According to r2SCAN, lacunar spinel Mo4AlS8 (space group F-43m) (under an applied pressure of 4.5 GPa) has a cell parameter a of 9.645 angstrom, a calculated density of 4.939 g/cm3, a nearest-neighbor distance averaged over all atoms of 2.296 angstrom, a min. S–1NN distance of 2.237 angstrom, a largest S–ligand distance in the first coordination shell of 2.332 angstrom and a volume strain εV of -4.011 %. Measurements on Mo4AlS8 (F-43m) at ambient pressure find a = 9.729 Å (300 K, X-ray powder diffraction).
At the optB88-vdW level, 3R-InSe (+2% uniaxial deformation along [0001]) shows a strain energy of 1.010 meV/atom and a σ (uniaxial, tension positive) of 0.500 GPa.
According to PET-OMat-S (machine-learned potential), Hf2CoNi3Si4 (space group C222) (remark: without LO-TO splitting) has a highest optical phonon frequency at Γ of 510 cm-1.
At the r2SCAN level, NbMoO5 (space group I4mm) shows a density of states N(E) averaged over approximately EF ± 0.2 eV of 0.282 states/eV per atom.
At the PBEsol level, Ta (space group Im-3m) shows an incompressibility of 208 GPa. In the lab, it shows a bulk modulus of 192 GPa (bcc).
According to r²SCAN+SOC, ZnSnAsSb (space group R3m) (+1% uniaxial strain along [1-100]) has a calculated band-gap energy of 0.00 eV.
At the PBE level, NaMgAs (space group P4/nmm) (-1.5% uniaxial deformation along [001]) shows a cell parameter a of 4.436 angstrom, a c-axis lattice parameter of 7.067 angstrom, a calculated density of 2.919 g/cm3, a nearest-neighbor distance averaged over all atoms of 2.781 angstrom, a min. Na–1NN distance of 2.947 angstrom and a largest Na–ligand distance in the first coordination shell of 3.668 angstrom. In the lab, unstrained NaMgAs (P4/nmm) shows a = 4.417, c = 7.13 Å (diffraction).
According to PBE, NaNbS2 (space group P63/mmc) ((10-10) plane strained biaxially by -1.2%) has a strain energy of 3.060 meV/atom and a ⟨σ∥⟩ (tension positive) of -2.061 GPa.
At the PBE+U level, FeTa2VO8 (space group Imm2) shows a largest local magnetic moment (spin contribution) of 4.300 μ_B.
According to r²SCAN+D3(BJ), zinc-blende InP (space group F-43m) has a volume of 25.4 A^3/atom. In experiments on InP (F-43m), the volume is 25.41 Å³/atom (diffraction).
At the r2SCAN level, Ga2S2Te (space group I41md) shows a cell parameter a of 7.131 angstrom, a c-axis lattice parameter of 10.22 angstrom, a calculated density of 4.234 g/cm3 and a nearest-neighbor distance averaged over all atoms of 2.350 angstrom.
According to PBEsol+SOC, hexagonal-diamond Ge (+3% shear deformation between [1-100] and [0001]) has a calculated band-gap energy of 0.00 eV.
According to PBEsol, orthorhombic perovskite NaSbO3 (starting from the orthorhombic Pnma phase) has a formation energy of -1.57 eV/atom.
At the r2SCAN level, Au3Cu3Sn5Bi (space group P3m1) (+1.6% biaxial strain in the (0001) plane) shows an out-of-plane strain normal to (0001) of -1.051 %.
According to LDA, TiNbN2 (space group P2/m) (-0.8% biaxial strain in the (001) plane) has a volume of 9.6 A^3/atom.
At the PBEsol level, a sheet of SnSe shows a hole conductivity effective mass (directional harmonic mean) of 0.068 mₑ.
At the GFN1-xTB (tight binding) level, AlB4N3As2 (space group Cm) (remark: doubtful: it relaxed to a cell whose proportions differ from the given one's by over 8%) shows an electron band mass of 0.97 mₑ.
At the r2SCAN level, NbN (space group P63mc) shows a formation energy of -0.90 eV/atom. In experiments on NbN (hexagonal), the formation enthalpy is -56.8 kcal/mol.
At the PET-OMat-S (machine-learned potential) level, Ru2RhCo (space group Pmm2) ((001) plane strained biaxially by +3%) shows a strain energy of 32.43 meV/atom and a ⟨σ∥⟩ (tension positive) of 12.48 GPa.
At the PBEsol level, CaCd2P2 (space group P-3m1) shows a VRH shear modulus G of 38.03 GPa, a Young's modulus E in the Hill approximation of 95.27 GPa, an elastic constant C11 of 129.0 GPa, an elastic constant C12 of 44.45 GPa and an elastic constant C13 of 34.68 GPa.
According to r²SCAN+D3(BJ), B4N3P (space group P-6m2) has a volume of 10.7 A^3/atom.
According to AM05, Nb3Sb (space group Pm-3n) (-3.6% biaxial strain in the (001) plane) has a calculated band-gap energy of 0.00 eV. Experiment gives unstrained Nb3Sb (Pm-3n) a band gap of 0 eV (a metal, no gap).
According to PBE0@PBE, SnGeS4 (space group I-4) (+1.6% uniaxial strain along [100]) has a calculated min. direct gap of 3.792 eV.
According to LDA, GePt3S4 (space group Pmmm) (fixed SnPt3S4 cell) has a density of states N(E) averaged over approximately EF ± 0.2 eV of 0.280 states/eV per atom.